First-principles data

- PdAuSn4 (P4/mmm, no. 123), Cd atom occupying a Sn lattice site (Cd_Sn), Cd doping level: 6.25%: r²SCAN a 4.641 Å, c-axis length 6.617 Å, average bond length at the dopant site (10 nearest neighbors) 3.091 Å, ΔV_atom/V_atom -0.747 %
- Na3HoCl6 (P21/c): PBEsol a 6.765 Å, b-axis length 7.237 Å, c-axis length 12.01 Å, ρ 3.012 g/cm3, average nearest-neighbor distance 2.655 Å, β angle of the conventional unit cell 123.1 ° [experiment: a = 6.868 Å (293 K, diffraction, on the paper's own axes)]
- Cu3P2O8 (R3, no. 146): r²SCAN (remark: not the ground state) a 7.553 Å, c-axis length 9.343 Å
- ScVCr2O6 (R3, no. 146): r²SCAN a 5.073 Å, c-axis length 13.73 Å
- ordered Sc0.5In0.25Ga0.25N (Pmmm, no. 47), O atom occupying a N lattice site (O_N) (next to 2 In and 4 Sc), site fraction 1/16: r²SCAN a 3.143 Å, b-axis length 4.555 Å, c-axis length 6.318 Å, average bond length at the dopant site (6 nearest neighbors) 2.308 Å, ΔV_atom/V_atom 0.454 %
- YGe (Pnma, no. 62), Al atom occupying a Ge lattice site (Al_Ge), site fraction 1/16: r²SCAN a 7.989 Å, b-axis length 3.948 Å, c-axis length 5.790 Å, average bond length at the dopant site (9 nearest neighbors) 2.969 Å, ΔV_atom/V_atom 0.571 %
- Mg2PN3 (Cmc21), Sb substituting for Mg, 1 in 16: HSE06 a 9.747 Å, b-axis length 5.692 Å, c-axis length 4.775 Å, average bond length at the dopant site (4 nearest neighbors) 2.401 Å, ΔV_atom/V_atom 2.722 %
- CaZn11 (I4_1/amd, no. 141), Hg atom occupying a Zn lattice site (Hg_Zn) (site 3 of 3), site fraction 1/22: r²SCAN a 10.59 Å, c-axis length 6.788 Å, average bond length at the dopant site (10 nearest neighbors) 2.806 Å, ΔV_atom/V_atom 2.377 %
- Hf2PtS3Se3 (Cm): HSE06+D3 a 18.26 Å, b-axis length 3.648 Å, c-axis length 6.086 Å, ρ 7.251 g/cm3, average nearest-neighbor distance 2.498 Å, β angle of the conventional unit cell 90.93 °
- W3VS7Te (P1): r2SCAN+D3(BJ) a 3.216 Å, b-axis length 5.556 Å, c-axis length 12.90 Å
- ordered Mg0.5Zn0.5Se (P3m1, no. 156): r²SCAN a 4.097 Å, c-axis length 20.17 Å
- LaAuS2 (R-3m, no. 166): HSE06 a 4.457 Å, c-axis length 21.74 Å, ρ 5.327 g/cm3, average nearest-neighbor distance 2.439 Å
- Chevrel-phase NpMo6Se8 (R-3, no. 148), Ta atom occupying a Mo lattice site (Ta_Mo), site fraction 1/12: PBEsol a 9.246 Å, c-axis length 11.89 Å, average bond length at the dopant site (9 nearest neighbors) 2.680 Å, ΔV_atom/V_atom 0.406 %
- ScRhGa5 (P4/mmm, no. 123): r²SCAN a 4.207 Å, c-axis length 6.639 Å
- ordered ZrBr1.5Cl1.5 (P-62m, no. 189): r2SCAN+D3(BJ) a 6.618 Å, c-axis length 6.156 Å
- ordered Ba0.5Ca0.5N2 (C2, no. 5): r²SCAN a 6.650 Å, b-axis length 4.168 Å, c-axis length 6.930 Å
- Ti3IrRh2 (P4/mmm): r²SCAN a 2.938 Å, c-axis length 10.26 Å
- BaB6 (Pm-3m), Ca substituting for Ba, 1 in 8: r²SCAN a 4.252 Å, average bond length at the dopant site (24 nearest neighbors) 3.115 Å, ΔV_atom/V_atom -1.061 %
- Y3ScPt12 (P4/mmm, no. 123), Ca atom occupying an Y lattice site (Ca_Y) (site 2 of 2), site fraction 1/6: r²SCAN a 4.071 Å, c-axis length 16.24 Å, average bond length at the dopant site (12 nearest neighbors) 2.892 Å, ΔV_atom/V_atom -0.250 %
- Sn4Ge3Si5 (Pm, no. 6), Bi atom occupying a Sn lattice site (Bi_Sn) (next to 2 Si and 2 Sn), site fraction 1/8: r²SCAN a 7.249 Å, b-axis length 4.159 Å, c-axis length 10.22 Å, average bond length at the dopant site (4 nearest neighbors) 2.764 Å, ΔV_atom/V_atom 1.172 %
- beta-molybdenum digermanide (I4/mmm, no. 139): r²SCAN a 3.319 Å, c-axis length 8.193 Å [experiment: a = 3.313, c = 8.195 Å (β, X-ray diffraction)]
- WTiMo2S8 (P3m1): r2SCAN+D3(BJ) a 3.203 Å, c-axis length 24.54 Å
- MgMnAu2 (Fm-3m, no. 225): r²SCAN a 6.469 Å, ρ 11.61 g/cm3, average nearest-neighbor distance 2.801 Å, shortest interatomic distance d_min 2.801 Å
- HfZr2NbN4 (P4/mmm): r²SCAN a 3.202 Å, c-axis length 9.074 Å
- Cu2HgSnTe4 (I-42m), Zn substituting for Hg, 1 in 4: r²SCAN a 6.229 Å, c-axis length 12.33 Å, average bond length at the dopant site (4 nearest neighbors) 2.691 Å, ΔV_atom/V_atom -1.302 %
- ordered In0.25Ga0.25Al0.5P (Pmm2, no. 25), Ru atom occupying a Ga lattice site (Ru_Ga), site fraction 1/4: r²SCAN a 3.968 Å, b-axis length 7.869 Å, c-axis length 5.514 Å, average bond length at the dopant site (4 nearest neighbors) 2.300 Å, ΔV_atom/V_atom -0.566 %
- Al3PAsSb (C2221), Mg substituting for Al (next to 2 P and 2 Sb), 1 in 12: r²SCAN a 5.808 Å, b-axis length 17.43 Å, c-axis length 5.758 Å, average bond length at the dopant site (4 nearest neighbors) 2.636 Å, ΔV_atom/V_atom 1.171 %
- Li8Pb3 (C2/m, no. 12), Cd atom occupying a Pb lattice site (Cd_Pb) (14-fold site), site fraction 1/9: r²SCAN a 8.172 Å, b-axis length 4.734 Å, c-axis length 11.00 Å, average bond length at the dopant site (14 nearest neighbors) 3.110 Å, ΔV_atom/V_atom -0.634 %
- Mg2La3In (C2/m), Cd substituting for In, 1 in 4: r²SCAN a 5.584 Å, b-axis length 16.81 Å, c-axis length 3.997 Å, average bond length at the dopant site (8 nearest neighbors) 3.418 Å, ΔV_atom/V_atom -0.274 %
- RbSnCl2I (P-1, no. 2): HSE06 a 6.363 Å, b-axis length 7.245 Å, c-axis length 8.711 Å
- Ti2Sn3SSe9 (Cm): rVV10 a 13.66 Å, b-axis length 3.762 Å, c-axis length 14.74 Å, ρ 5.265 g/cm3, average nearest-neighbor distance 2.627 Å, β angle of the conventional unit cell 95.80 °
- Ti3WRu4 (R-3m, no. 166): r²SCAN a 4.345 Å, c-axis length 21.31 Å, ρ 10.46 g/cm3, average nearest-neighbor distance 2.653 Å, shortest interatomic distance d_min 2.647 Å